Formula & Symmetry & System & Theory & Ionization energy [eV] & observed \\
\hline
monoclinic AgMn(PO4)2 (0 0 1) surface & C2/m, No. 12 & outermost layer a half-occupied layer of Ag, subsurface O, from the bulk band edges & r²SCAN & 6.5 & - \\
AuAsO4 & C2/c & (10-1) surface, ending in O over O and AuAs, from the bulk band edges & r²SCAN & 8.5 & - \\
orthorhombic HfTiO4 (0 1 0) surface & Cmmm, No. 65 & outermost layer O, subsurface HfTiO2, from the bulk band edges & HSE & 8.2 & - \\
pyrochlore Y2Ti2O7 (1 1 0) surface & - & outermost layer a half-occupied layer of YTi, subsurface 2 O, from the bulk band edges & HSE & 7.0 & - \\
BiCr3(BO3)4 & R32 & (01-12) surface, ending in O over BiBO (out of BiCrB2O2) and O, from the bulk band edges & r2SCAN+U & 5.4 & - \\
orthorhombic inverse perovskite Sr3SiO (0 0 1) surface & - & outermost layer 2 Sr, subsurface Sr, from the bulk band edges & HSE & 1.8 & - \\
monoclinic C4H10N2O10Zn (0 0 1) surface & C2/c, No. 15 & outermost layer 2 O, subsurface O, N and Zn, from the bulk band edges & HSE & 8.9 & - \\
monoclinic Hg2ZnTe3 (1 0 1) surface & Cc, No. 9 & outermost layer Te, subsurface Hg2ZnTe, from the bulk band edges & r2SCAN+rVV10 & 5.1 & - \\
monoclinic SrAg2SnSe2S2 (0 0 1) surface & C2, No. 5 & outermost layer a half-occupied layer of Sr, subsurface Se, Ag and SnS, from the bulk band edges & HSE & 3.9 & - \\
monoclinic BaSc2Si3O10 (1 3 0) surface & P2_1/m, No. 11 & outermost layer O, subsurface O and O, from the bulk band edges & r²SCAN & 7.6 & - \\
tetragonal Cu4TiTe4 (1 1 2) surface & I-42m, No. 121 & outermost layer Cu, subsurface 2 Cu, Cu and 4 Te, from the bulk band edges & r²SCAN & 5.1 & - \\
orthorhombic BaVOF4 (1 1 0) surface & Fdd2, No. 43 & outermost layer OF, subsurface F, from the bulk band edges & HSE & 7.5 & - \\
tetragonal PtSe (1 0 0) surface & P4_2/mmc, No. 131 & outermost layer a half-occupied layer of PtSe2, subsurface Pt, from the bulk band edges & r²SCAN & 5.8 & - \\
orthorhombic MgTe2O5 (1 1 0) surface & Pbcn, No. 60 & outermost layer O, subsurface Mg, from the bulk band edges & r²SCAN & 6.1 & - \\
3R beta-CuSCN (11-20) surface & - & outermost layer CuSCN, subsurface CuSCN, from the bulk band edges & HSE & 5.5 & CuSCN (3-layer polytype, R3m): ionisation energy 5.72 eV (film, nanostructure, synchrotron photoemission) \\
tetragonal Ca2ZnN2 (1 0 1) surface & I4/mmm, No. 139 & outermost layer Ca, subsurface N, from the bulk band edges & HSE & 2.4 & - \\